DFT results

formula, space group, system, theory, remark, E_form [eV per atom], expt.
GaIr, Pnma, -, MS-B86bl, doubtful: it includes the strain energy of another functional's geometry, -0.28, "GaIr (Pm-3m): formation enthalpy -86.6 kJ/mol (298 K, direct synthesis calorimetry)"
GaPdNiSrSi, Pma2, 2/2 superlattice, DFT-HSE06, -, -0.64, -
Li2TaNbO4, P-6m2, 3 + 3 superlattice, MACE-MPA-0 (machine-learned potential), -, -2.42, -
Sn2AuCuCa, P2/c, 2/2 superlattice, optPBE-vdW, doubtful: it includes the strain energy of another functional's geometry, -0.38, -
Al2PSb, R-3m, -, DFT-r2SCAN, -, -0.14, -
Eu2HFCl2, P-4m2, 1/1 superlattice, DFT-PBEsol, -, -2.39, -
chalcopyrite magnesium silicon phosphide, -, -, r2SCAN+D4, -, -0.53, -
dimagnesium carbide (Mg2C), Fm-3m, -, DFT-r2SCAN, -, 0.11, -
CsBiTe2, R3m, -, PBEsol+D3(BJ), doubtful: it includes the strain energy of another functional's geometry, -0.65, -
AgRuRh2Co2, Pm, 2 + 2 superlattice, PET-OMat-S (machine-learned potential), -, 0.21, -
KAuAl2O4, P-3m1, 2 + 2 superlattice, MACE-MPA-0 (machine-learned potential), -, -2.09, -
CoRhAg, Pmm2, -, DFT-PBEsol, -, 0.22, -
full-Heusler AlCo2Mn, -, -, PET-OMat-S (machine-learned potential), -, -0.38, "AlCo2Mn (alloy, Pm-3m): formation enthalpy -110.4 kJ/mol (298 K, high-temperature direct synthesis calorimetry)"
rutile cobalt(II) fluoride, -, -, DFT (LDA), doubtful: it includes the strain energy of another functional's geometry, -1.70, "formation enthalpy -2.32 eV/atom (tetragonal, 298 K)"
TiN, P-62m, -, RPA@r2SCAN, -, -1.33, "TiN (NaCl type, Fm-3m): formation enthalpy -336 kJ/mol (298 K)"
potassium sodium niobate (KNaNb2O6), Pmma, 2/2 superlattice, DFT-r2SCAN, -, -2.79, -
RuOsN4, P2/m, 1/1 superlattice, DFT-r2SCAN, -, 0.35, -
IrGaV6, F4132, 2/2 superlattice, DFT-r2SCAN, -, -0.41, -
rock-salt indium nitride, -, -, RPA@r2SCAN, -, 0.11, InN (P63mc): formation enthalpy -4.8 kcal/mol (298 K)
SnAt2, -, two-dimensional structure, DFT (LDA), -, -0.49, -
TiAu2, I4/mmm, -, optPBE-vdW, -, -0.45, -
B8 aluminum phosphide, -, -, DFT-HSE06, -, -0.44, AlP (F-43m): formation enthalpy -39.3 kcal/mol (298 K)
Cu4AuAg, C2/m, 2/2 superlattice, DFT-r2SCAN, -, 0.03, -
NiSnSb2, P3m1, -, WC, doubtful: it includes the strain energy of another functional's geometry, 0.14, -